Q: What does r2SCAN give for AuBaKPt₃ (space group R3m)?
A: The average volume per atom is 21.1 Å³/atom.

Q: What does r2SCAN give for FNaRaS (space group R-3m)?
A: The average volume per atom is 25.8 Å³/atom.

Task: estimate the r2SCAN result for CuP₃Si₂ (space group Imm2).
Answer: average volume per atom 17.8 Å³/atom

Q: What does PBE give for tetragonal BMo₂ (space group I4/mcm)?
A: The average volume per atom is 12.2 Å³/atom.
In experiments on it, the volume is 12.15 Å³/atom (diffraction).

Task: estimate the PBE result for Li2Sc4InAl (space group P4/mmm).
Answer: average volume per atom 20.8 Å³/atom

Q: What does r2SCAN give for GeLi₂Se₄Sr (space group I-42m)?
A: The average volume per atom is 24.3 Å³/atom.

Q: What does r²SCAN+rVV10 give for α-B₃O₆Pr?
A: The average volume per atom is 10.2 Å³/atom.
Experiment gives it a volume of 10.23 Å³/atom (diffraction).

Q: What does r²SCAN+rVV10 give for H₃MoO₃ (space group P-6)?
A: The average volume per atom is 10.3 Å³/atom.